Computed values

compound; symmetry; system; method; remark; result; experimental value
ordered In₁.₅Al₁.₅BN₄; Cmm2; -; DFT-LDA; -; "calculated largest energy gap near the Fermi level 1.188 eV; calculated HOMO-LUMO gap 1.188 eV"; -
ordered CsLi₂As₀.₅Sb₀.₅; Pmm2; neutral missing antimony atom, vs. pure elements, 32 atoms/cell; SOGGA; -; energy of formation 3.35 eV; -
YNi₂Ga; P6₃/mmc; (101̄0) facet, 10.6 Å thick; DFT-LDA; doubtful: it includes the strain energy of another functional's geometry; surface energy per unit area 2.18 J/m²; -
VPt₃Zn₂; P4/mmm; (101) facet, 10.7 Å thick; GGA-PBEsol; doubtful: the cell, or its vacuum, may be too small for this result; surface energy per unit area 2.16 J/m²; -
Ba2RuH6; Fm-3m; neutral Ba vacancy, 36-atom cell; GGA-PBEsol; -; "total magnetic moment per cell 2.001 μB; highest spin moment of any atom 0.418 μB"; -
Bi₃InSb₂Te₉; -; 2D slab; HISS; doubtful; ionization potential (IP) 5.73 eV; -
MgCd₂Zn₄O₇; Cm; neutral missing oxygen atom (site 5 of 7), vs. pure elements, 42 atoms/cell; MACE-MPA-0 (machine-learned potential); -; energy of formation 3.87 eV; -
In₇NAs₆; R3m; neutral missing indium atom (site 1 of 7), 42 atoms per supercell; r2SCAN meta-GGA; doubtful: two programs disagree under PBEsol; highest spin moment of any atom 0.967 μB; -
MnSi2; I4/mmm; -; DFT-LDA; -; orbital magnetic moment of the most magnetic element 0.003 μB; -
γ-GaSe; R3m; rhodium incorporated on the gallium sublattice (site 1 of 2), sublattice concentration 1/14; HSE06+D3(BJ); -; "calculated largest energy gap near the Fermi level 0.901 eV; calculated HOMO-LUMO gap 0.901 eV; total magnetic moment per cell 2 μB; highest spin moment of any atom 1.135 μB"; undoped GaSe (R3m): band gap = 2.0 eV
ordered WS₁.₅Te₀.₅; C2/m; 2D slab, 2 layers thick; r2SCAN+D3(BJ); -; EA 3.36 eV; -
K₄Cd₂PbSn; Amm2; -; GGA-PBEsol; -; "Hill-averaged shear modulus G_H 8.61 GPa; isotropic Young's modulus in the Voigt–Reuss–Hill (VRH) scheme 21.62 GPa; Γ-point frequency of the computational cell's topmost phonon branch 177.9 1/cm; isotropic Poisson ratio (VRH) 0.255; polycrystalline P-wave velocity 2.568 km/s; transverse elastic wave velocity in the polycrystal 1.472 km/s"; -
ZrGe2Si3N8; Imm2; C substituting for N (next to 1 Ge and 3 Si), 1 in 16; r2SCAN meta-GGA; -; substitution energy 3.36 eV; -
ordered PbTe₀.₈₇₅Se₀.₁₂₅; Fmm2; -; PET-OMAD-S (machine-learned potential); -; enthalpy of formation -0.35 eV/atom; -
PdSO₄; C2/c; -; GGA-PBEsol; -; "calculated largest energy gap near the Fermi level 1.175 eV; calculated HOMO-LUMO gap 1.175 eV"; -
In₃As₂Sb; P6₃mc; silicon incorporated on the arsenic sublattice (site 1 of 2), sublattice concentration 1/12; SevenNet-0 (machine-learned potential); -; substitution energy 0.94 eV; -
Ba₆ZrS₈; Fm3̄m; neutral missing sulfur atom (5-fold site), 30 atoms per supercell; r2SCAN+D3(BJ)-ATM; doubtful: the moment doesn't fit the electron count, so bands are partly filled on this k-mesh; "total magnetic moment per cell 1.38 μB; highest spin moment of any atom 0.137 μB"; -
MgAgO₂; Cmmm; -; SevenNet-0 (machine-learned potential); -; mean atomic volume 12.5 A^3/atom; -
Bi₃TeSe₃; P2₁/m; -; GGA-PBEsol; -; enthalpy of formation -0.24 eV/atom; -
Sr₂AgGa; Amm2; (010) facet, 4.5 Å thick; HISS; doubtful: it includes the strain energy of another functional's geometry; surface energy per unit area 0.52 J/m²; -
CoNi₃Al₃; Imm2; (010) facet, 8.8 Å thick; GGA-PBEsol; -; net magnetization 0.16 μB per atom; -
ordered In₀.₈Ga₀.₂Te₀.₆Se₀.₄; R3m; (010) facet, 6.3 Å thick; GGA-PBEsol; -; surface energy per unit area 0.35 J/m²; -
Sc₄IrBi₂; I4/mcm; (100) facet, 11.0 Å thick; SOGGA; -; density of states within about 0.2 eV of the Fermi energy 0.685 states/eV per atom; -
ordered InP₀.₄As₀.₆; I4̄m2; (100) facet, 8.5 Å thick; MVS; -; EA 3.74 eV; -